Simulation summary

Compound	Space group	Case	Functional	Remark	Theoretical smallest direct gap [eV]	lab value
orthorhombic ordered Ti₀.₅Hf₀.₅O₂	Pnc2, No. 30	on the lattice of SnHfO4	HSEsol	-	4.422	-
cubic MgO	Fm-3m, No. 225	+3% biaxial strain in the (001) plane	DFT (PBEsol)	-	4.206	unstrained MgO (Fm-3m): band gap 7.6 eV
NaH	Fm-3m	-1% biaxial strain in the (001) plane	DFT (PBEsol)	-	4.487	-
tetragonal SnTiBa₂O₆	P4/mmm, No. 123	+3% uniaxial strain along [001], other dimensions held	DFT (PBE)	-	2.341	-
Ga3Al4PAs6	Cm	+1% biaxial strain in the (100) plane	WC	-	0.937	-
tetragonal Sn₃Sr₂BaO₉	P4/mmm, No. 123	-	HSE06@PBE	-	3.579	-
wurtzite ZnTe	-	-	HSE06@PBE	-	2.223	ZnTe (P63mc): band gap 2.3 eV (nanostructure, micro-photoluminescence of single nanowires at room temperature)
monoclinic ZnCd₂SSe₂	Cm, No. 8	-	DFT-LDA	-	0.704	-
GeSnCl4	-	sheet, on the lattice of CdSnCl4	HSE03	-	3.489	-
α-NaAlO2	R-3m	+2.4% biaxial strain in the (0001) plane	PBE+D3	-	4.678	-
orthorhombic TiGe₃O₈	Immm, No. 71	on the lattice of TiSi3O8	DFT (PBEsol)	-	2.015	-
MoW₂S₅Se	-	2D sheet, -0.5% uniaxial strain along a shortest lattice vector	HSE06@PBE	-	2.318	-
hexagonal ordered In₀.₅Ga₀.₅S	P-6m2, No. 187	on the lattice of InGaSe2	PBE+D3(BJ)	-	0.538	-
tetragonal VY₂PO₈	I-4m2, No. 119	-2% biaxial strain in the (001) plane	DFT-LDA	-	2.862	-
monoclinic PtSnS₄	P2/m, No. 10	-1.5% biaxial strain in the (001) plane	GW (G₀W₀@PBE)	-	1.735	-
SnGeSeTe	-	sheet, +1.6% uniaxial strain along a shortest lattice vector, other dimensions held	rSCAN	-	0.897	-
cristobalite-type BPO4	I-4	-	DFT (PBEsol)	-	7.489	-
monoclinic ordered WS₁.₂₅Se₀.₇₅	Pm, No. 6	-0.5% biaxial strain in the (001) plane	GW (G₀W₀@PBE)	-	1.509	-
monoclinic MoWS₃Se	Cm, No. 8	+4.5% shear strain between [001] and [010]	GFN1-xTB (tight binding)	doubtful: it relaxed to a cell whose proportions differ from the given one's by over 8%	1.743	-
ZrTi3O8	C222	-1.5% biaxial strain in the (010) plane	HSE06 hybrid DFT	-	3.847	-
CsPbBr3	Amm2	+1.2% uniaxial strain along [010]	r2SCAN+rVV10	-	2.132	-
ScGaGeSiO7	P1	-	r2SCAN+D3(BJ)-ATM	-	4.660	-
rhombohedral Hf₂SrBaO₆	R3m, No. 160	-	HSEsol	-	5.138	-
rhombohedral TaLi₇O₆	R3, No. 146	+1.5% uniaxial strain along [1-100], other dimensions held	DFT (PBEsol)	-	4.628	-
trigonal MgPbSeTe	P3m1, No. 156	-	DFT-LDA	-	1.756	-
inverse spinel MgGa2O4	Imma	-2.4% uniaxial strain along [010], other dimensions held	HSE06@PBE	-	4.693	-
rhombohedral BiCuNCl	R3m, No. 160	-	LAK	-	0.807	-
α-GaN	-	-	GW (G₀W₀@PBE)	-	2.618	band gap 3.39 eV (bulk)
AlOCl	Pmmn	+2% uniaxial strain along [100], other dimensions held	HSE06@PBE	-	7.359	-
monoclinic ordered W₀.₅Mo₀.₅O₃	Pm, No. 6	-	rev-vdW-DF2	-	2.300	-
rock-salt BaS	Fm-3m, No. 225	-	HSE06 hybrid DFT	-	3.173	smallest direct gap 3.94 eV (NaCl type, single crystal, 2 K, direct gap at X point)
quartz-type BAsO4	P3121	-	DFT (PBE)	-	3.929	-